Simulation summary

## L12 AuCu3
revPBE results
density of electronic states g(E) within roughly 0.4 eV on either side of the Fermi level: 0.277 states/eV per atom

## WTaN2 [P3m1]
DFT-r2SCAN results
ΔEf: -0.45 eV per atom

## NaCl-type SrS
DFT-PBEsol results
density ρ: 3.719 g/cm3
average nearest-neighbor distance ⟨dNN⟩: 2.990 angstrom
lattice constant a: 5.979 angstrom
mean Sr-site bond distance (CN = 6): 2.990 angstrom
experiment: density = 3.643 g/cm³, a = 6.01 Å (rock salt)

## CsBr2F [P4/mmm], (001) plane strained biaxially by +2%
DFT-PBEsol results
strain energy per atom: 2.221 meV atom⁻¹
mean biaxial stress (tension positive): 0.549 GPa

## RhCuAl2 [P4/mmm]
MACE-MPA-0 (machine-learned potential) results
incompressibility: 151 GPa

## Pb4TeS3 [Pm-3m]
PET-OMAD-S (machine-learned potential) results
remark: doubtful: the cell and its end members may not have kept one structure
energy of mixing ΔE_mix (reference states: PbTe and PbS, both in space group Fm-3m): 67.11 meV atom⁻¹

## ceria (CeO2) [Fm-3m], +1.5% biaxial strain in the (001) plane
WC results
V/N: 13.5 Å^3/atom
experiment: unstrained CeO2 (Fm-3m): volume = 13.19 Å³/atom (295 K, diffraction)

## rock-salt LiBr [Fm-3m]
DFT (LDA) results
Hill shear modulus: 22.01 GPa
polycrystalline Young's modulus (Hill): 54.17 GPa
stiffness matrix element C11: 62.60 GPa
stiffness matrix element C12: 18.97 GPa
stiffness matrix element C44: 22.14 GPa
experiment: shear modulus = 15.02 GPa (NaCl structure, polycrystal, 298 K, Voigt-Reuss-Hill average of single-crystal constants, from single-crystal elastic constants), Young's modulus = 37.67 GPa (NaCl structure, polycrystal, 298 K, Voigt-Reuss-Hill average of single-crystal constants, from single-crystal elastic constants), C11 = 39.4 GPa (rocksalt), C12 = 18.7 GPa (rocksalt), C44 = 19.1 GPa (rock salt, single crystal)

## B4PAsSb2 [I-42m]
DFT-PBEsol results
V/N: 15.1 Å^3/atom

## In2AlP3 [Imm2]
DFT-PBEsol results
hole effective mass mh* harmonically averaged over directions: 0.223 m0
Hill shear modulus: 36.37 GPa
polycrystalline Young's modulus (Hill): 93.58 GPa
polycrystalline Poisson's ratio ν (Hill average): 0.286
Vickers hardness HV from an empirical formula: 5.492 GPa

## Li8S3O [Pm-3m]
DFT (LDA) results
V/N: 12.9 Å^3/atom

## L10 PdZn [P4/mmm]
DFT-PBEsol results
elastic-constant Debye temperature TD: 330.9 K

## W2RuAl5 [P4/mmm]
DFT-PBEsol results
incompressibility: 176 GPa

## 2H-AlP
PET-OMAD-S (machine-learned potential) results
stiffness matrix element C44: 33.35 GPa
max. Γ phonon freq. (computed cell): 431.9 1/cm
polycrystalline Poisson's ratio ν (Hill average): 0.290
polycrystalline longitudinal sound velocity: 7.606 km/s
transverse acoustic velocity vT in polycrystalline form: 4.138 km/s
elastic-constant Debye temperature TD: 502.4 K
experiment: AlP (F-43m): Debye temperature = 687 K (300 K)

## MgCd [Pmma]
DFT-PBEsol results
incompressibility: 51 GPa

## Hf2NbCN2 [P3m1]
DFT-PBEsol results
density ρ: 11.94 g/cm3
average nearest-neighbor distance ⟨dNN⟩: 2.221 angstrom
lattice constant a: 3.185 angstrom
cell parameter along the c axis: 7.758 angstrom
mean Nb-site bond distance (CN = 6): 2.246 angstrom